Computed values

Ba2Ni3S5 (Cmmm) / DFT-HSE06 / electronic density of states near the Fermi level (within about 0.2 eV) 0.167 states/eV per atom / spin polarisation near the Fermi level -49.26 % / largest local magnetic moment (spin contribution) 1.321 μ_B
Cd3SSe2 (Cmc21), on the lattice of Hg3SSe2 / DFT-PBEsol / theoretical band gap 0.66 eV
ordered In0.6Ga0.2Al0.2N (R3m) / DFT-r2SCAN / mean atomic volume 13.7 Å3/atom
Nb3W (Pm-3n), sheared by +1.12% between the [001] and [110] axes / DFT-r2SCAN / lowest zone-center optical phonon frequency (negative if imaginary) 95.84 cm⁻¹
NbW3 (Immm), at 8 gigapascals / rev-vdW-DF2 / electronic density of states near the Fermi level (within about 0.2 eV) 0.387 states/eV per atom / average v_F 7.968 10⁵ m/s
silver(I) fluoride (P63/mmc), ε_biax = +2.4% in the (0001) plane, all other strains zero / PET-OMat-S (machine-learned potential) (remark: without LO-TO splitting) / highest optical phonon frequency at Γ 272 cm⁻¹
HgSnSe (Cmme), +1% isotropic strain within the (001) plane / r2SCAN+rVV10 / mean atomic volume 27.0 Å3/atom
SrCa3Cd2O6 (C2) / DFT-PBEsol / ΔE_f -2.35 eV atom⁻¹
Co2SbAsSe2 (P21) / PET-MAD-S 1.6 (machine-learned potential) / G_VRH 83.65 GPa / Hill-averaged Young's modulus 202.8 GPa / Poisson's ratio (Hill) 0.212 / longitudinal wave velocity of the polycrystalline aggregate 5.446 km/s / transverse elastic wave velocity in the polycrystal 3.293 km/s / θ_D^el 421.9 K
Mg3PCl3 (Pm-3m) / BEEF-vdW / mean atomic volume 20.7 Å3/atom
NaIF2 (P63/mmc) / PET-MAD-S 1.6+D3(BJ) (machine-learned potential) / ΔE_f -1.99 eV atom⁻¹
C (Fd-3m), +3% shear strain between [110] and [001] / HSE06+BSE / index of refraction n at a wavelength of 589 nm accounting for electron-hole attraction 2.519; vs experiment: unstrained C (Fd-3m): refractive index = 2.4173 (at 589.3 nm)